First-principles data

Task: estimate the GW (G0W0@PBE) result for wurtzite BeO in P63mc (at 12 GPa).
Answer: theoretical band gap 10.99 eV
Experiment gives BeO (wurtzite, P63mc) at ambient pressure a band gap of 10.6 eV.

Q: What does WC give for trigonal lanthanum yttrium oxide in P3m1 (P = 6 GPa) (remark: doubtful)?
A: The hole mass (harmonic mean over directions) is 1.094 m_e.

Task: estimate the r²SCAN result for AlB2-type scandium diboride (remark: without LO-TO splitting).
Answer: top optical phonon 762 cm-1

Task: estimate the PET-OMat-S (machine-learned potential) result for tetragonal CoTi3 in P4/mmm.
Answer: energy of formation -0.20 eV/atom